Computed values

At the SOGGA level, sphalerite ZnSe (remark: without LO-TO splitting) shows a highest zone-center phonon frequency of 214 cm-1. Experiment gives it a highest zone-centre phonon of 205 cm⁻¹ (zinc blende, powder, 300 K, Raman scattering). According to DFT-LDA, tetragonal Al2At3 (I41/amd, no. 141) (remark: without LO-TO splitting) has a highest zone-center phonon frequency of 147 cm-1. At the hybrid DFT (HSE06) level, hexagonal TaGeSe2 (P-6m2, no. 187) (remark: without LO-TO splitting) shows a highest zone-center phonon frequency of 293 cm-1. According to DFT (r2SCAN), orthorhombic Ca2Co4B4ON (Cmmm, no. 65) (under uniaxial strain of -1.2% in the [100] direction) (remark: without LO-TO splitting) has a highest zone-center phonon frequency of 1154 cm-1. At the DFT (r2SCAN) level, monoclinic MgGaTlSe2Te2 (C2, no. 5) (remark: without LO-TO splitting) shows a highest zone-center phonon frequency of 258 cm-1. According to DFT (r2SCAN), orthorhombic RbKCsTiOF5 (Imm2, no. 44) (remark: without LO-TO splitting) has a highest zone-center phonon frequency of 855 cm-1. At the DFT (PBEsol) level, monoclinic InAl7N5AsP2 (Pm, no. 6) (under uniaxial strain of +1% in the [010] direction) (remark: without LO-TO splitting) shows a highest zone-center phonon frequency of 713 cm-1. According to DFT (PBEsol), wurtzite GaP (P63mc) (+3% biaxial strain in the (11-20) plane) (remark: without LO-TO splitting) has a highest zone-center phonon frequency of 345 cm-1. Experimentally, unstrained GaP (F-43m) has a highest zone-centre phonon of 364.8 cm⁻¹ (far-infrared ellipsometry). According to hybrid DFT (HSE06), L12 AuAg3 (Pm-3m, no. 221) (remark: without LO-TO splitting) has a highest zone-center phonon frequency of 155 cm-1. According to DFT (r2SCAN), SrCuO2 (Cmcm) (-3% biaxial strain in the (010) plane, other dimensions held) (remark: without LO-TO splitting) has a highest zone-center phonon frequency of 650 cm-1. Experimentally, unstrained SrCuO2 (Cmcm) has a highest zone-centre phonon of 580 cm⁻¹ (single crystal, polarized far-infrared reflectivity fit). According to DFT (PBEsol), ZrTaPd10 (C2/m) (remark: without LO-TO splitting) has a highest zone-center phonon frequency of 223 cm-1. According to DFT (PBEsol), trigonal ordered HgSe0.5Te0.5 (P3m1, no. 156) (remark: without LO-TO splitting) has a highest zone-center phonon frequency of 167 cm-1. According to r2SCAN+D3(BJ), orthorhombic Mg3O2Se (Immm, no. 71) (remark: without LO-TO splitting) has a highest zone-center phonon frequency of 445 cm-1. At the DFT (PBEsol) level, Pt2Mo-type VNi2 (Immm, no. 71) (under uniaxial strain of +2% in the [001] direction) (remark: without LO-TO splitting) shows a highest zone-center phonon frequency of 276 cm-1. According to SOGGA11, SrCd5 (P6/mmm) (remark: doubtful: it relaxed to a cell whose proportions differ from the given one's by over 8%; without LO-TO splitting) has a highest zone-center phonon frequency of 122 cm-1. According to DFT (r2SCAN), hexagonal Ba3As2Bi (P-62m, no. 189) (remark: without LO-TO splitting) has a highest zone-center phonon frequency of 191 cm-1. At the DFT (PBEsol) level, Ba3S2Te (P-3m1) (on the lattice of Pb3S2Te) (remark: without LO-TO splitting) shows a highest zone-center phonon frequency of 266 cm-1. At the DFT (r2SCAN) level, chalcopyrite CuAlTe2 (under biaxial strain of +3% in the (100) plane, other dimensions fixed) (remark: without LO-TO splitting) shows a highest zone-center phonon frequency of 300 cm-1. According to PET-MAD-S 1.6 (machine-learned potential), rhombohedral Ca4N2HCl (R-3m, no. 166) (remark: without LO-TO splitting) has a highest zone-center phonon frequency of 812 cm-1. According to SevenNet-0 (machine-learned potential), Ta5Pd2 (I4/mmm) (remark: without LO-TO splitting) has a highest zone-center phonon frequency of 166 cm-1. At the DFT (PBEsol) level, tetragonal GaAsS4 (I-4, no. 82) (lattice parameters set to InAsS4 values) (remark: without LO-TO splitting) shows a highest zone-center phonon frequency of 389 cm-1. According to EAM (force field), monoclinic Ti2CuAl3 (Pm, no. 6) (remark: doubtful: it relaxed to a cell whose proportions differ from the given one's by over 8%; without LO-TO splitting) has a highest zone-center phonon frequency of 305 cm-1. At the hybrid DFT (HSE06) level, YInO3 (Pnma) (+3% biaxial strain in the (001) plane) (remark: without LO-TO splitting) shows a highest zone-center phonon frequency of 617 cm-1. Experimentally, unstrained YInO3 (P63cm) has a highest zone-centre phonon of 611 cm⁻¹ (powder, 295 K, Raman). At the SevenNet-l3i5 (machine-learned potential) level, ScPt (Cmcm) (remark: without LO-TO splitting) shows a highest zone-center phonon frequency of 206 cm-1. According to DFT (PBEsol), tetragonal NiPt5Fe2 (I4/mmm, no. 139) (under biaxial strain of -3.6% in the (001) plane) (remark: without LO-TO splitting) has a highest zone-center phonon frequency of 252 cm-1. According to DFT (r2SCAN), In3Ga2P2Sb3 (R3m) (+0.5% uniaxial strain along [0001]) (remark: without LO-TO splitting) has a highest zone-center phonon frequency of 317 cm-1. At the DFT (PBEsol) level, BeAl2SiN4 (I-42m) (remark: without LO-TO splitting) shows a highest zone-center phonon frequency of 800 cm-1. According to PBEsol+D3(BJ), cubic CsRb2P (Fm-3m, no. 225) (lattice parameters set to CsRb2As values) (remark: without LO-TO splitting) has a highest zone-center phonon frequency of 114 cm-1. At the BEEF-vdW level, rhombohedral Be3ZnS3Se (R3m, no. 160) (remark: without LO-TO splitting) shows a highest zone-center phonon frequency of 605 cm-1. According to optB88-vdW, monoclinic TeBr3 (Cm, no. 8) (pressurized to 0.5 GPa) (remark: without LO-TO splitting) has a highest zone-center phonon frequency of 210 cm-1. At the SevenNet-l3i5 (machine-learned potential) level, tetragonal TiMo7 (P4/mmm, no. 123) (remark: without LO-TO splitting) shows a highest zone-center phonon frequency of 213 cm-1. At the DFT-LDA level, monoclinic Sr6AuN (C2/m, no. 12) (remark: without LO-TO splitting) shows a highest zone-center phonon frequency of 296 cm-1.